β-LAH(001) surface, 5.2 Å film by rev-vdW-DF2 => electron affinity 2.21 eV
silver ferrite(001) surface [#15], 7.4 Å film by r²SCAN (remark: doubtful: it includes the strain energy of another functional's geometry) => surface energy per unit area 0.26 J m-2
intermetallic RhPdIn2 [#123], neutral antisite Pd on the In sublattice (Pd_In), 32-atom cell, from the pure elements by r2SCAN+SOC (remark: doubtful: it includes the strain energy of another functional's geometry) => E_f 0.27 eV
intermetallic Mn3Fe3Pt2Ni2 [#99] by TASK => N(E) within ~0.4 eV of E_F 0.509 states/eV per atom, spin polarization near the Fermi level -43.87 %, largest single-site spin moment (m_max) 4.006 μ_B
PdAu3Al [C2/m], neutral Pd vacancy, 30-atom cell by HSE => N(E) within ~0.4 eV of E_F 0.260 states/eV per atom
intermetallic Ni4Zn(110) surface [#87], 7.8 Å film by vdW-DF2 => calculated energy gap 0.00 eV
vanadium boride (V3B2) [#127], Li substitutional on vanadium (Li_V) (12-fold site), 1 in 18 by DFT-LDA (remark: doubtful: it includes the strain energy of another functional's geometry) => ΔE_sub 2.08 eV
lithium barium bismuth antimonide (Li4BaBiSb) [#10] by PET-OMAD-S+D3(BJ) (machine-learned potential) => formation energy per atom -0.78 eV per atom
ordered In0.8Ga0.2As0.2Sb0.8(100) surface [#119], 4.5 Å film by vdW-DF-cx (remark: doubtful: it includes the strain energy of another functional's geometry) => surface energy per unit area 0.48 J m-2
Ga3BN2As2 [#8], neutral missing Ga atom (V_Ga) (site 3 of 3), 32-atom cell, from the pure elements by GGA-PBEsol => E_f 0.72 eV
intermetallic Mg2Au3Ag4 [#12], neutral Mg interstitial (Mg_i), 36-atom cell, from the pure elements by r2SCAN+SOC (remark: doubtful: it includes the strain energy of another functional's geometry) => E_f 1.65 eV
intermetallic Ag9Cu(110) surface [#47], 6.9 Å film by r2SCAN+D3(BJ)-ATM (remark: doubtful) => N(E) within ~0.2 eV of E_F 0.237 states/eV per atom
disilicon carbide [#141] by r2SCAN+D3(BJ)-ATM => N(E) within ~0.4 eV of E_F 0.143 states/eV per atom
Al3In3PSb5 [#156], neutral antisite Sb on the In sublattice (Sb_In) (next to 4 Sb), 36-atom cell by SOGGA (remark: doubtful) => net spin magnetisation per cell 0.107 μ_B, largest single-site spin moment (m_max) 0.017 μ_B
hexagonal cadmium telluride by DD-RSH-CAM => calculated largest spacing between adjacent energy levels near the Fermi level 1.910 eV, calculated highest occupied to lowest unoccupied eigenvalue gap 1.910 eV [measured: CdTe (P63mc): band gap 1.47 eV (film, UV-Vis absorption)]
ordered K0.5Na0.5Sr0.5Ca0.5Br3 [#146] by GGA-PBEsol => mean electronic dielectric constant ε_∞ 2.936, n_∞ (orientational average) 1.714, optical anisotropy Δn (n_e − n_o) -0.001
titanium molybdenum silicide (Ti3MoSi4) [#36] by r²SCAN => formation energy per atom -0.66 eV per atom
orthorhombic silicon diselenide, Sb substitutional on Si (Sb_Si), 1 in 16 by B3LYP (remark: doubtful) => calculated largest spacing between adjacent energy levels near the Fermi level 1.323 eV [measured: undoped SiSe2 (phase not stated): band gap 2.4 eV]
NbVS4 [C2/m] by r2SCAN+D3(BJ) => ρ 4.080 g/cm³, avg. NN distance r_NN 2.400 angstrom, unit cell dimension a 24.63 angstrom, lattice parameter b 3.271 angstrom, c 5.647 angstrom, lattice parameter β (conventional cell) 103.2 deg
Ga2Al3As5 [C2], neutral Al vacancy (site 1 of 2), 40-atom cell by GGA-PBEsol (remark: doubtful: the moment doesn't fit the electron count, so bands are partly filled on this k-mesh) => net spin magnetisation per cell 0.742 μ_B, largest single-site spin moment (m_max) 0.062 μ_B
intermetallic HfNb6Mo2, (001)-oriented film, about 9 Å thick (on the ordered crystal's own axes), with Ti for the outermost Nb by r²SCAN => calculated energy gap 0.00 eV
intermetallic Mg7Sn(100) surface [#139], 8.9 Å film by r²SCAN (remark: doubtful) => N(E) within ~0.2 eV of E_F 0.404 states/eV per atom
intermetallic Mn3Fe [#139] by GGA-PBEsol (remark: doubtful) => magnetization M 0.05 Bohr magnetons per atom
mercury thallium chloride (HgTlCl) [#129], (100) face, 8.7 Å film by HSE (remark: doubtful: it includes the strain energy of another functional's geometry) => surface energy per unit area 0.10 J m-2